How well do first-principles methods describe Ba2CaWO6 (Fm-3m)?

Lattice constant a: calculated: HSE 8.395 Å; r²SCAN 8.405 Å; GGA-PBEsol 8.387 Å | expt.: 8.388 Å
Highest zone-center phonon (calculated without LO-TO splitting): calculated: PET-OMat-S (machine-learned potential) 799.5 cm⁻¹; HSE 857.6 cm⁻¹; MACE-MPA-0 (machine-learned potential) 800.2 cm⁻¹; GGA-PBEsol 836.1 cm⁻¹; r²SCAN 840.7 cm⁻¹; PBEsol+D3(BJ) 852.4 cm⁻¹; HSEsol 877.2 cm⁻¹; BEEF-vdW 799.2 cm⁻¹ | expt.: 838 cm⁻¹ (powder, Raman)